compound; symmetry; system; method; cell volume per atom [Å³/atom]; experimental value
Gd2FeB4; Ibam; -; PBE+U; 16; -
LaLuAl2O6; P-3m1; +2.25% (11-20) biaxial strain; r2SCAN; 13; -
ordered Ge0.5Si0.5O2; P2_1; -; LDA; 14; -
MgCu2-type ZrV2; -; -3.6% (001) biaxial strain; PBEsol; 16; unstrained ZrV2 (Fd-3m): volume 17.23 Å³/atom (diffraction)